Computed values

According to SevenNet-0+D3(BJ) (machine-learned potential), ScB7N8 (Cm, No. 8) has an average volume per atom of 9.3 Å^3/atom.

According to GGA-PBEsol, Co2PtSi6 (Immm, No. 71) (-1.5% biaxial strain in the (100) plane) has an average volume per atom of 13.3 Å^3/atom.

According to DFT-LDA, chromic sulfide (R-3, No. 148) has an average volume per atom of 14.8 Å^3/atom.

According to GGA-PBE, Nb2CSi (Pmmn, No. 59) (at 12 GPa) has an average volume per atom of 13.5 Å^3/atom.

At the r2SCAN meta-GGA level, B2NP (R3m, No. 160) shows an average volume per atom of 8.8 Å^3/atom.

At the GGA-PBE level, Al4PSb3 (Pmm2, No. 25) shows an average volume per atom of 27.7 Å^3/atom.

According to WC, B2 lithium auride has an average volume per atom of 14.4 Å^3/atom.

According to PET-OMAD-S (machine-learned potential), alpha-diplatinum silicide (remark: doubtful) has an average volume per atom of 15.2 Å^3/atom. Experiment gives it a volume of 15.49 Å³/atom (diffraction).